Computed values

trigonal copper indium oxide (CuInO2) (P3m1)
functional: MACE-MPA-0 (machine-learned potential)
average volume per atom: 14.5 A^3/atom
measured: CuInO2 (R-3m): volume = 13.60 Å³/atom (diffraction)